DFT results

compound & space group & system & measured & theory & remark & computed minimum vertical band gap [eV] \\
\hline
β-germanium nitride (0001) & - & slab thickness = 6.2 Å & - & WC & - & 1.053 \\
BaSrNF (11-20) & R3m & slab thickness = 3.8 Å & - & HSE06@PBE & - & 1.317 \\
YScN2 & P4/mmm & - & - & r²SCAN & - & 0.445 \\
WSTe & R3m & sheet, 2 layers & - & PBE+D3(BJ) & doubtful: the gap is so narrow that the bands may be crossed or inverted & 0.429 \\
α-tin selenide & - & two-dimensional structure, 1L & bulk SnSe (orthorhombic (GeS-type, Pnma)): smallest direct gap 1.07 eV (single crystal, 20 K, photoreflectance) & LDA (VWN) & - & 0.868 \\
GST124 & R3m & two-dimensional structure, 2-layer stack & - & HSE & doubtful: the gap is so narrow that the bands may be crossed or inverted & 0.134 \\
h-magnesium oxide (10-10) & P6_3/mmc & slab thickness = 9.1 Å & bulk MgO (Fm-3m): band gap 7.7 eV (approximate) & GGA-PBE & - & 3.013 \\
Si2GeSn & R3m & - & - & GGA-PBEsol & doubtful: the gap is so narrow that the bands may be crossed or inverted & 0.084 \\
Cd3STe2 (100) & I-4m2 & slab thickness = 9.1 Å & - & HSE06@PBE & - & 1.823 \\
ordered Mg0.5Cd0.5Te (110) & I-42d & slab thickness = 6.9 Å & - & PBE0@PBE & - & 3.401 \\
In2Al2PAs3 (010) & Cm & slab thickness = 10.2 Å & - & HSE06@PBE & - & 1.828 \\
As4P3Br3 & Cm & - & - & PBE+D3(BJ) & - & 0.401 \\
InAlAsSb (11-20) & R3m & slab thickness = 4.4 Å & - & GGA-PBE & - & 1.621 \\
indium phosphide (110) & - & slab thickness = 12.5 Å & bulk InP (F-43m): band gap 1.42 eV & HSEsol & - & 1.808 \\
SnZnTe2 & R3m & - & - & HSE06@PBE & - & 0.379 \\
sinoite (disilicon dinitride oxide) & - & (010) facet, slab thickness = 11.0 Å & - & HSE06@PBE & - & 4.763 \\